formula  symmetry  system  measured  theory  remark  result
scheelite-type zirconium silicate  -  -  -  hybrid DFT (HSE06)  -  calculated smallest direct gap 6.177 eV
cubic manganese ditelluride (MnTe₂)  No. 227  -  MnTe2 (cubic, Pa-3): ordered moment = 5 μB (for Mn, 4.2 K)  DFT (PBE)  -  elastic constant C44 13.78 GPa; largest spin moment on one atom 3.153 μB
γ-silicon nitride  -  -  formation enthalpy = -776 kJ/mol (powder, oxide melt drop solution calorimetry)  TPSS  doubtful: it includes the strain energy of another functional's geometry  energy of formation -1.07 eV/atom
orthorhombic TaScLi₂  No. 25  +1.5% [100] uniaxial strain  -  vdW-DF2  -  volume 19.8 Å³/atom
SnSiTe  -  two-dimensional crystal  -  DFT (r2SCAN)  doubtful  work function 4.98 eV
half-Heusler BiNiSc  No. 216  -  a = 6.19 Å (half-Heusler (MgAgAs type), single crystal, X-ray diffraction)  DFT (PBE)  -  lattice constant a 6.250 Å; density 8.505 g/cm³; mean distance to the nearest neighbour 2.706 Å; shortest distance from Bi to its first shell of neighbours 2.706 Å; longest distance from Bi to its first shell of neighbours 2.706 Å
tetragonal BiCaS₂F  No. 129  lattice fixed to that of SrBiS₂F  -  PBE+D3(BJ)  -  lowest optical phonon at the zone centre (negative if imaginary) -58.06 cm⁻¹
GeSe  Cmcm  -  GeSe (orthorhombic, Pnma): band gap = 1.16 eV  HSE06@PBE  -  calculated band gap 0.80 eV
monoclinic CoInF₄  No. 14  -  -  DFT (r2SCAN)  -  largest spin moment on one atom 2.750 μB
hexagonal MoHfN₂  No. 187  (11-20) plane strained biaxially by +0.5%  -  DFT (PBEsol)  -  density of states within about 0.2 eV of the Fermi level 0.614 states/eV per atom; energy relative to the unstrained cell 0.750 meV/atom; mean in-plane stress, positive in tension 2.607 GPa
tetragonal scandium arsenate (ScAsO₄)  No. 88  -  -  MACE-MPA-0 (machine-learned potential)  -  lowest optical phonon at the zone centre (negative if imaginary) 162.6 cm⁻¹
trigonal Ge₂Au₂Te₅  No. 164  lattice fixed to that of Ge₂Ga₂Te₅  -  rev-vdW-DF2  -  calculated band gap 0.00 eV
orthorhombic GaAuSe₂  No. 23  lattice fixed to that of TlGaSe₂  -  DFT (PBE)  -  mean distance to the nearest neighbour 2.618 Å; mean distance from the Au site to its first shell of neighbours 3.217 Å
tetragonal ordered MgS₀.₅Se₀.₅  No. 115  +0.8% [001] uniaxial strain  -  GW (G₀W₀@PBE)  -  calculated band gap 4.26 eV
spinel TiCrCuS₄  No. 74  (100) plane strained biaxially by -0.5%  -  DFT (PBEsol)  -  net moment 0.41 μB/atom
MoWS₃Se  -  two-dimensional crystal, uniaxially strained in-plane by +1.6%, normal to a shortest lattice vector, remaining dimensions unchanged  -  PBE0@PBE  -  calculated smallest direct gap 2.753 eV
tetragonal Sr₂AsF  No. 123  -  -  SevenNet-l3i5 (machine-learned potential)  -  energy of formation -2.16 eV/atom
monoclinic ordered In₀.₅Sc₀.₅N  No. 8  lattice fixed to that of InGaN₂  -  PET-OMat-S (machine-learned potential)  without LO-TO splitting  top optical phonon 689 cm-1
rhombohedral InSbSe₃  No. 160  external pressure of 8 GPa  -  DFT (PBEsol)  -  volume 21.9 Å³/atom
4H-germanium  No. 194  shear strain of +5.4% between the [1-100] and [11-20] directions  unstrained Ge (diamond, Fd-3m): highest zone-centre phonon = 300.7 cm⁻¹ (single crystal, 298 K, Raman scattering)  PET-MAD-S 1.6 (machine-learned potential)  without LO-TO splitting  top optical phonon 290 cm-1
Ba2ZrTiO6  P4/mmm  -1% uniaxial strain along [110]  -  rigid-ion Morse (force field)  -  volume 13.7 Å³/atom
trigonal AlGa₅As₅P  No. 156  -  -  GFN1-xTB (tight binding)  -  lowest optical phonon at the zone centre (negative if imaginary) 32.54 cm⁻¹
orthorhombic ordered Sc₀.₇₅In₀.₂₅N  No. 65  -  -  DFT (r2SCAN)  -  calculated band gap 1.16 eV
tetragonal NbTiO₄  No. 119  uniaxial [110] strain of +1.6%, laterally clamped  -  WC  -  net moment 0.08 μB/atom
Mn3Ni3AsP2  P-6  -  -  WC  -  density of states within about 0.2 eV of the Fermi level 0.648 states/eV per atom; spin polarisation near the Fermi level -55.10 %; largest spin moment on one atom 2.352 μB
PbSnO2  Cmc21  at 4.5 GPa  -  r2SCAN+rVV10  -  calculated smallest direct gap 1.910 eV
SnHfSe₂Te₂  -  two-dimensional crystal, lattice fixed to that of HfTiSe₂Te₂  -  HSEsol  -  calculated band gap 0.00 eV
monoclinic SnSi₁₁  No. 8  -  -  GFN1-xTB (tight binding)  -  volume 22.7 Å³/atom
RuFe  R-3m  -  -  DFT (PBEsol)  not the ground state  density of states within about 0.2 eV of the Fermi level 1.337 states/eV per atom; mean Fermi velocity 3.787 10⁵ m/s; spin polarisation near the Fermi level -4.04 %; largest spin moment on one atom 1.559 μB; energy relative to the Cmmm structure -133.5 meV/atom
α-germanium telluride  -  external pressure of 1.5 GPa  GeTe (Fm-3m) at ambient pressure: volume = 26.81 Å³/atom (diffraction)  DFT (r2SCAN)  -  volume 26.7 Å³/atom
Cu3Au-type PbPt₃  -  -  -  DFT (LDA)  -  calculated band gap 0.00 eV
KNbCl6  F-43m  -  -  hybrid DFT (HSE06)  -  calculated smallest direct gap 3.050 eV